| Crystal | Symmetry | System | experimental value | Method | Remark | Calculated bandgap energy [eV] |
|---|---|---|---|---|---|---|
| rhombohedral strontium digermanide | R-3m | - | - | HSE06 | - | 0.0 |
| hcp cobalt | P63/mmc | +1% uniaxial strain parallel to [1-100] | unstrained Co (P63/mmc): band gap 0 eV (a metal, no gap) | HSE06 | doubtful: the cell isn't fully relaxed | 0.0 |
| Cs2TeO4 | I-42m | - | - | SCAN+rVV10 | - | 3.6 |
| triclinic GaPOS3 | P1 | +1.2% uniaxial strain parallel to [001] | - | DD-r2SCANH | - | 5.0 |
| ThTlInF6 | P-6 | +3% biaxial strain in the (0001) plane, other dimensions held | - | PBEsol | - | 2.6 |
| rhombohedral TiNb2GaC3 (titanium niobium gallium carbide) | R3m | - | - | HSE06 | - | 0.0 |
| tetragonal Ca2IrCdC (calcium iridium cadmium carbide) | P4/mmm | fixed Ca2IrAgC cell | - | HSE06 | - | 0.0 |
| orthorhombic Zr2NbCo6Sn3 intermetallic | Immm | - | - | HSE06 | - | 0.0 |
| tetragonal YScIn2N4 (yttrium scandium indium nitride) | P4mm | biaxially strained by -1% in the (001) plane | - | LDA | - | 0.5 |
| MgZnO2 | P4/nmm | at 3 GPa | Mg0.5Zn0.5O (alloy): band gap 4.5 eV (film, metastable solid solution) | r2SCAN | - | 2.8 |
| chalcopyrite magnesium germanium arsenide | - | fixed MgSiAs2 cell | - | PBE0@PBE | - | 2.2 |
| monoclinic zirconium trisulfide | P21/m | -1% uniaxial strain parallel to [100] | unstrained ZrS3 (P21/m): band gap 1.91 eV | r2SCAN+D3(BJ) | - | 1.4 |
| tetragonal Zr2RuZn intermetallic | P4/mmm | - | - | r2SCAN | - | 0.0 |
| tetragonal TaAu intermetallic | P4/mmm | - | - | BLYP | - | 0.0 |
| monoclinic AgZnInSe3 (silver zinc indium selenide) | Cm | - | - | HSE06 | - | 0.9 |
| Sr3PN | Cm | - | - | HSE06 | - | 1.1 |
| tetragonal Ag2MgSiTe4 | I-42m | - | - | HSE06 | - | 1.4 |
| monoclinic NaTl4Br3I2 | C2/m | - | - | DD-RSH-CAM+SOC | - | 3.5 |
| rhombohedral LaPtZn2 intermetallic | R3m | - | - | HSE06 | - | 0.0 |
| rhombohedral MgZn6Te7 (magnesium zinc telluride) | R3m | - | - | r2SCANh | - | 2.4 |
| orthorhombic trifluorosilane | Cmc21 | P = 6 GPa | - | r2SCAN+D3(BJ) | - | 9.1 |
| hexagonal Zr3Cu4Si2 (zirconium copper silicide) | P-62m | - | - | HSE06 | - | 0.0 |
| Hf2TiS6 | P-3m1 | +2% biaxial strain in the (0001) plane | - | rVV10 | - | 0.3 |
| tetragonal RhCuAl3 intermetallic | I4mm | fixed AgCuAl3 cell | - | rev-vdW-DF2 | - | 0.0 |